* Nb2SnO6 in P-3m1, at a pressure of 4 GPa: r²SCAN lattice constant a 3.604 Å, lattice constant c 8.931 Å, density 6.621 g/cm³, mean distance to the nearest neighbour 2.054 Å, shortest distance from Sn to its first shell of neighbours 2.376 Å, longest distance from Sn to its first shell of neighbours 2.376 Å
* SiBr4 in P21/c, +0.75% uniaxial strain along [001]: r2SCAN+D3(BJ) lattice constant a 10.06 Å, lattice constant b 6.662 Å, lattice constant c 10.24 Å, density 3.444 g/cm³, mean distance to the nearest neighbour 2.194 Å, shortest distance from Si to its first shell of neighbours 2.193 Å [experiment: SiBr4 (P21/c): a = 10.285, b = 6.763, c = 10.377 Å (single crystal, 271 K, single-crystal X-ray diffraction, on the paper's own axes); unstrained SiBr4 (cubic, Pa-3): density = 3.292 g/cm³ (194 K)]
* LaPdGa2 in Cmmm, uniaxial strain ∥ [001]: -2%: PBE lattice constant a 4.360 Å, lattice constant b 18.59 Å, lattice constant c 4.249 Å, density 7.422 g/cm³, mean distance to the nearest neighbour 2.732 Å, shortest distance from Ga to its first shell of neighbours 2.528 Å
* PbSnCSe in R3m: rev-vdW-DF2 lattice constant a 3.700 Å, lattice constant c 26.20 Å, density 6.685 g/cm³, mean distance to the nearest neighbour 2.465 Å
* MgSc2V2Cd in Cmmm: PBEsol lattice constant a 3.790 Å, lattice constant b 14.00 Å, lattice constant c 4.213 Å, density 4.881 g/cm³, mean distance to the nearest neighbour 2.742 Å, shortest distance from V to its first shell of neighbours 2.545 Å
* Zn5S4Se in R3m, uniaxial strain ∥ [0001]: +2%: PBEsol lattice constant a 3.807 Å, lattice constant c 47.94 Å, density 4.422 g/cm³, mean distance to the nearest neighbour 2.343 Å, shortest distance from Se to its first shell of neighbours 2.402 Å, longest distance from Se to its first shell of neighbours 2.460 Å
* CdHgZnS3 in P3m1, (0001)-plane biaxial strain: +2%: PBE lattice constant a 4.170 Å, lattice constant c 9.943 Å, density 5.263 g/cm³, mean distance to the nearest neighbour 2.482 Å, shortest distance from Zn to its first shell of neighbours 2.347 Å, longest distance from Zn to its first shell of neighbours 2.492 Å
* V2AgB2 in Cmcm: PBE lattice constant a 3.132 Å, lattice constant b 10.38 Å, lattice constant c 13.39 Å